Simulation summary

| Compound | Symmetry | Case | Theory | Remark | Result | lab value |
|---|---|---|---|---|---|---|
| NaPtInPb intermetallic | F-43m | - | PET-OMat-S (machine-learned potential) | - | lowest optical phonon at the zone centre (negative if imaginary) 69.70 cm⁻¹ | - |
| hafnium zirconium oxide Hf₃ZrO₈ | C2/m | (001) biaxial strain, ε = -3% | LAK | doubtful | electron effective mass 0.83 m_e | - |
| InBSeF₄ | F-43m | - | PBEsol | - | volume 13.4 Å³/atom | - |
| rocksalt lithium hydride | - | - | PBE | - | volume 8.2 Å³/atom | volume 8.16 Å³/atom (diffraction) |
| Li₄Br₃Cl | Pm-3m | - | revPBE | - | calculated band gap 5.36 eV | - |
| zinc cadmium tungsten nitride ZnCd₂WN₄ | Pc | (001) biaxial strain, ε = -0.75% | r2SCAN | - | lattice constant a 5.571 Å; lattice constant b 5.840 Å; lattice constant c 8.900 Å; density 7.758 g/cm³; mean distance to the nearest neighbour 1.988 Å; shortest distance from W to its first shell of neighbours 1.864 Å | - |
| NaMnBi intermetallic | P4/nmm | (110) biaxial strain, ε = -0.75% | PET-OMat-S (machine-learned potential) | - | energy relative to the unstrained cell 0.260 meV/atom; mean in-plane stress, positive in tension -0.229 GPa | - |
| zirconium tantalum carbide ZrTa₄C₅ | R-3m | under uniaxial strain of +1.6% in the [0001] direction | PBEsol | - | volume 11.4 Å³/atom | - |
| GeSiO₄ | P-42₁m | - | HSE06@PBE | - | calculated band gap 4.55 eV | - |
| lead tin carbide PbSnC₂ | P3m1 | - | PET-MAD-S 1.6 (machine-learned potential) | - | elastic constant C44 61.23 GPa; Poisson's ratio (Hill average) 0.191; longitudinal speed of sound in a polycrystal 4.738 km/s; transverse speed of sound in a polycrystal 2.929 km/s; elastic Debye temperature 372.1 K | - |
| nickel manganese vanadium oxide NiMnV₂O₇ | C2 | - | r2SCAN | - | magnetic moment 0.64 μB/atom | - |
| Na2O | Fm-3m | +4.5% shear strain between [001] and [110] | r2SCAN+D3(BJ) | - | electron effective mass 0.37 m_e | - |
| TiNbCAl | R3m | - | PBEsol | - | calculated band gap 0.00 eV | - |
| Ge2SnSiO8 | Immm | -1.6% biaxial strain in the (010) plane | PBE0@PBE | - | calculated band gap 4.92 eV | - |
| indium aluminum antimonide InAl₂Sb₃ | I-4m2 | cell parameters taken from GaAl₂Sb₃ | r2SCAN | - | calculated smallest direct gap 1.318 eV | - |
| Zr₂CN | R-3m | - | PBEsol | doubtful: the k-mesh, or the interpolation on it, may be too coarse | density of states within about 0.2 eV of the Fermi level 0.249 states/eV per atom | - |
| Na3LiNb4O12 | C2 | +1.5% biaxial strain in the (001) plane, other dimensions held | PET-MAD-S 1.6 (machine-learned potential) | - | energy relative to the unstrained cell 4.774 meV/atom; mean in-plane stress, positive in tension 3.744 GPa | - |
| SrTaNO2 | Pmc21 | - | PBE | - | calculated smallest direct gap 1.232 eV | SrTaNO2 (I4/mcm): band gap 2.1 eV |
| GaInPAs | Cm | - | WC | - | calculated band gap 0.27 eV | - |
| TaPI | P-6m2 | P-6m2 order with 30% unlike pairs | r2SCAN+D3(BJ) | - | volume 22.1 Å³/atom | - |
| zirconium tantalum titanium silicide ZrTaTi₆Si₈ | Pmm2 | - | PBE | - | volume 15.3 Å³/atom | - |
| hafnium tungsten titanium oxide HfWTi₂O₈ | Pm | +1% equibiaxial strain in (001), other strain components zero | PBEsol | - | mean distance to the nearest neighbour 1.975 Å; shortest distance from Ti to its first shell of neighbours 1.926 Å; longest distance from Ti to its first shell of neighbours 2.070 Å | - |
| HfSSe | P3m1 | - | rVV10 | - | lowest optical phonon at the zone centre (negative if imaginary) 98.52 cm⁻¹ | - |
| Ru₃Ni₂ intermetallic | P4/mmm | - | SevenNet-0 (machine-learned potential) | - | lowest optical phonon at the zone centre (negative if imaginary) -39.76 cm⁻¹ | - |